Calculations on Pb2Au2ScY (P3m1, No. 156) with PET-MAD-S 1.6 (machine-learned potential) yield a shear modulus (Hill average) of 27.46 GPa, a Young's modulus (Hill average) of 73.19 GPa, an elastic constant C11 of 125.4 GPa, an elastic constant C12 of 86.10 GPa, an elastic constant C13 of 42.00 GPa and an elastic constant C33 of 91.91 GPa.

With DFT (r2SCAN), we obtain for MgCd6S7 (R3m) a computed band gap of 1.75 eV.

With rVV10, we obtain for CH6N3O4Re (P-1) (at 6 GPa) a volume of 8.6 Å³/atom. As measured, CH6N3O4Re (P-1) at ambient pressure has a volume of 10.30 Å³/atom (100 K, diffraction).

With r2SCAN+D3(BJ)-ATM, we obtain for Sn4Rh (P3_121, No. 152) (at p = 1.5 GPa) a density of states within about 0.4 eV of the Fermi level of 0.281 states/eV per atom.

With hybrid DFT (HSE06), we obtain for Zn2Be2NaP3 (R3m, No. 160) (R3m ordering, 50% unlike pairs) a volume of 16.7 Å³/atom.

With DFT-PBEsol, we obtain for Co2Ca2N3 (C2/m, No. 12) a density of 4.683 g/cm³, a mean distance to the nearest neighbour of 2.005 Å, a lattice constant a of 9.870 Å, a lattice constant b of 3.313 Å, a lattice constant c of 5.451 Å and a β of the conventional cell of 107.2 °.

With DFT (LDA), we obtain for C2H6Zn (P21/c) (remark: without LO-TO splitting) a top optical phonon of 3009 cm-1.

With hybrid DFT (HSE06), we obtain for ordered Hf0.25Zr0.75Si2 (Cm, No. 8) (Cm ordering) a density of states within about 0.4 eV of the Fermi level of 0.224 states/eV per atom.

With DFT-PBEsol, we obtain for RhCr (Pm-3m, No. 221) an energy relative to the Pmma structure of 237.3 meV/atom and a Poisson's ratio (Hill average) of 0.379.

With DFT (r2SCAN), we obtain for Nb4CdCaO12 (C2/m, No. 12) ([010] axis strained uniaxially by -1.5%) a mean electron mass of 1.52 m_e.

Calculations on SnLi8GeO8 (Amm2, No. 38) with rMGGAC yield a mean electron mass of 0.65 m_e.

Calculations on Zn6Mg2SeSTe6 (Cm, No. 8) with hybrid DFT (HSE06) yield a mean distance from the Mg site to its 4 nearest neighbours of 2.630 Å.